Computed values

With r²SCAN with independent particles and HSE06's gap, at long wavelengths, we obtain for hexagonal Li₂O₂ [P6₃/mmc] (gap: HSE06, wavelength: 589, thickness: 500) a long-wavelength refractive index (IPA) of 1.64 and a long-wavelength birefringence in the independent-particle approximation of 0.323.
With r²SCAN+U with independent particles and HSE06's gap, at long wavelengths, we obtain for GaCrTeO₆ [P4₂nm] (gap: HSE06, wavelength: 589, thickness: 500) a long-wavelength refractive index (IPA) of 2.02 and a long-wavelength birefringence in the independent-particle approximation of 0.122.
With r²SCAN+U with independent particles and HSE06's gap, at long wavelengths, we obtain for AgFe₂Mo₃O₁₂ [P1̄] (gap: HSE06, wavelength: 589, thickness: 30) a long-wavelength refractive index (IPA) of 2.21 and a long-wavelength birefringence in the independent-particle approximation of 0.117.
Calculations on Sr₃Ga₄O₉ [P1̄] (gap: HSE06, wavelength: 589, thickness: 500) with r²SCAN with independent particles and HSE06's gap, at long wavelengths yield a long-wavelength refractive index (IPA) of 1.729 and a long-wavelength birefringence in the independent-particle approximation of 0.016.
With r²SCAN with independent particles and G0W0's gap, at long wavelengths, we obtain for Ba₂In₂O₅ [Ima2] (gap: G0W0, wavelength: 589, thickness: 500) a long-wavelength refractive index (IPA) of 1.95 and a long-wavelength birefringence in the independent-particle approximation of 0.074.
Calculations on SrAuO2 [C2/m] (gap: HSE06, wavelength: 589, thickness: 500) with r²SCAN with independent particles and HSE06's gap, at long wavelengths yield a long-wavelength refractive index (IPA) of 2.30 and a long-wavelength birefringence in the independent-particle approximation of 0.343.
With r²SCAN with independent particles and HSE06's gap, at long wavelengths, we obtain for BaCa₂(AsO₄)₂ [R3̄] (gap: HSE06, wavelength: 589, thickness: 500) a long-wavelength refractive index (IPA) of 1.78 and a long-wavelength birefringence in the independent-particle approximation of 0.004.
With r²SCAN with independent particles and HSE06's gap, at long wavelengths, we obtain for SrZn7O8 [P3m1] (gap: HSE06, wavelength: 532, thickness: 500) a long-wavelength refractive index (IPA) of 1.94 and a long-wavelength birefringence in the independent-particle approximation of 0.015.
Experimentally, CaTe3O8 (C2/c) has a refractive index of 2.095 (carlfriesite, single crystal, at 589 nm) and a size of the birefringence of 0.208 (at 589 nm, difference of the sodium-light indices of Williams and Gaines). With r²SCAN with independent particles and HSE06's gap, at long wavelengths, we obtain for carlfriesite (CaTe₃O₈) (gap: HSE06, wavelength: 589, thickness: 500) a long-wavelength refractive index (IPA) of 2.10 and a long-wavelength birefringence in the independent-particle approximation of 0.158.
With r²SCAN with independent particles and HSE06's gap, at long wavelengths, we obtain for Hg2GeO4 [Pnma] (gap: HSE06, wavelength: 589, thickness: 500) a long-wavelength refractive index (IPA) of 2.065 and a long-wavelength birefringence in the independent-particle approximation of 0.128.
In the lab, Bi2O2(TeO3) (Aem2) shows a refractive index of 2.46 (smirnite, at 589 nm, greatest principal value). With r²SCAN with independent particles and HSE06's gap, at long wavelengths, we obtain for Bi₂O₂(TeO₃) [Aem2] (gap: HSE06, wavelength: 633, thickness: 500) a long-wavelength refractive index (IPA) of 2.187 and a long-wavelength birefringence in the independent-particle approximation of 0.051.
With r²SCAN+U with independent particles and r²SCAN+U's gap, at long wavelengths, we obtain for MgNi4O8 [R-3m] (gap: own, wavelength: 589, thickness: 500) a long-wavelength refractive index (IPA) of 2.876 and a long-wavelength birefringence in the independent-particle approximation of 0.558.
Calculations on Zr₂Se₃S₃ [Pm] (gap: own, wavelength: 589, thickness: 500) with r²SCAN+rVV10 with independent particles and r²SCAN+rVV10's gap, at long wavelengths yield a long-wavelength refractive index (IPA) of 3.01 and a long-wavelength birefringence in the independent-particle approximation of 0.365.
Calculations on CdGa₄As₄S [Cm] (gap: own, wavelength: 589, thickness: 500) with r²SCAN with independent particles and r²SCANh's gap, at long wavelengths yield a long-wavelength refractive index (IPA) of 3.06 and a long-wavelength birefringence in the independent-particle approximation of 0.025.
Measurements on CaGa2O4 (phase not stated) find a refractive index of 1.778 (at 589 nm, greatest principal value). Calculations on CaFe2O4-type CaGa₂O₄ (gap: HSE06, wavelength: 589, thickness: 500) with r²SCAN with independent particles and HSE06's gap, at long wavelengths yield a long-wavelength refractive index (IPA) of 1.909 and a long-wavelength birefringence in the independent-particle approximation of 0.025.
Calculations on K2TeO3 [P-3] (gap: HSE06, wavelength: 589, thickness: 500) with r²SCAN with independent particles and HSE06's gap, at long wavelengths yield a long-wavelength refractive index (IPA) of 1.70 and a long-wavelength birefringence in the independent-particle approximation of 0.096.
Calculations on Ca₃AgHf₃F₂₀ [P6₃/m] (gap: HSE06, wavelength: 589, thickness: 500) with r²SCAN with independent particles and HSE06's gap, at long wavelengths yield a long-wavelength refractive index (IPA) of 1.59 and a long-wavelength birefringence in the independent-particle approximation of 0.335.
Calculations on Fe2O2(TeO3) [P21/c] (gap: own, wavelength: 413, thickness: 200) with r²SCAN+U with independent particles and r²SCAN+U's gap, at long wavelengths yield a long-wavelength refractive index (IPA) of 2.33 and a long-wavelength birefringence in the independent-particle approximation of 0.063.
With r²SCAN with independent particles and HSE06's gap, at long wavelengths, we obtain for MgAl2GeN4 [Pmn21] (gap: HSE06, wavelength: 589, thickness: 500) a long-wavelength refractive index (IPA) of 2.04 and a long-wavelength birefringence in the independent-particle approximation of 0.030.
Calculations on Mg₂Ge₂As₃P [C2] (gap: own, wavelength: 800, thickness: 500) with r²SCAN with independent particles and r²SCANh's gap, at long wavelengths yield a long-wavelength refractive index (IPA) of 3.01 and a long-wavelength birefringence in the independent-particle approximation of 0.061.
Calculations on AgCu₆VMo₅O₂₄ [P1] (gap: HSE06, wavelength: 589, thickness: 30) with r²SCAN+U with independent particles and HSE06's gap, at long wavelengths yield a long-wavelength refractive index (IPA) of 2.12 and a long-wavelength birefringence in the independent-particle approximation of 0.087.
With r²SCAN with independent particles and HSE06's gap, at long wavelengths, we obtain for KPt₂S₃ [R3̄m] (gap: HSE06, wavelength: 1550, thickness: 500) a long-wavelength refractive index (IPA) of 2.76 and a long-wavelength birefringence in the independent-particle approximation of 0.610.
Calculations on RbLiBeTe₂ [Cmme] (gap: HSE06, wavelength: 589, thickness: 500) with r²SCAN+rVV10 with independent particles and HSE06's gap, at long wavelengths yield a long-wavelength refractive index (IPA) of 2.27 and a long-wavelength birefringence in the independent-particle approximation of 0.068.
With r²SCAN+U with independent particles and r²SCAN+U's gap, at long wavelengths, we obtain for K₂V₃O₈ [P4bm] (gap: own, wavelength: 589, thickness: 100) a long-wavelength refractive index (IPA) of 2.02 and a long-wavelength birefringence in the independent-particle approximation of 0.012.
Calculations on Ba₃Ge₆O₉N₄ [P3] (gap: HSE06, wavelength: 589, thickness: 500) with r²SCAN with independent particles and HSE06's gap, at long wavelengths yield a long-wavelength refractive index (IPA) of 1.83 and a long-wavelength birefringence in the independent-particle approximation of 0.011.
Experiment gives Cu2ZnGeS4 (I-4) a refractive index of 2.65 (at 886 nm, variable-angle spectroscopic ellipsometry). Calculations on kesterite Cu₂ZnGeS₄ (gap: G0W0, wavelength: 248, thickness: 500) with r²SCAN+rVV10 with independent particles and G0W0's gap, at long wavelengths yield a long-wavelength refractive index (IPA) of 2.80 and a long-wavelength birefringence in the independent-particle approximation of 0.016.
Calculations on CaMg₂N₂ [P3̄m1] (gap: HSE06, wavelength: 405, thickness: 500) with r²SCAN with independent particles and HSE06's gap, at long wavelengths yield a long-wavelength refractive index (IPA) of 2.20 and a long-wavelength birefringence in the independent-particle approximation of 0.085.
With r²SCAN with independent particles and HSE06's gap, at long wavelengths, we obtain for Ti₂SnO₆ [P3̄1m] (gap: HSE06, wavelength: 589, thickness: 500) a long-wavelength refractive index (IPA) of 2.27 and a long-wavelength birefringence in the independent-particle approximation of 0.144.
Calculations on NbRuSb half-Heusler (gap: G0W0, wavelength: 589, thickness: 50) with r²SCAN with independent particles and G0W0's gap, at long wavelengths yield a long-wavelength refractive index (IPA) of 4.51 and a long-wavelength birefringence in the independent-particle approximation of 0.000.
With r²SCAN+rVV10 with independent particles and HSE06's gap, at long wavelengths, we obtain for wurtz-kesterite Ag₂ZnSiS₄ (gap: HSE06, wavelength: 589, thickness: 500) a long-wavelength refractive index (IPA) of 2.38 and a long-wavelength birefringence in the independent-particle approximation of 0.051.
When Ta2O5 (phase not stated) is measured, the refractive index is 2.28 (at 400 nm). With r²SCAN with independent particles and HSE06's gap, at long wavelengths, we obtain for Ta₂O₅ [Pmmn] (gap: HSE06, wavelength: 589, thickness: 500) a long-wavelength refractive index (IPA) of 2.07 and a long-wavelength birefringence in the independent-particle approximation of 0.246.
Calculations on CuInSeS [I2₁2₁2₁] (gap: HSE06, wavelength: 1310, thickness: 500) with r²SCAN with independent particles and HSE06's gap, at long wavelengths yield a long-wavelength refractive index (IPA) of 2.82 and a long-wavelength birefringence in the independent-particle approximation of 0.047.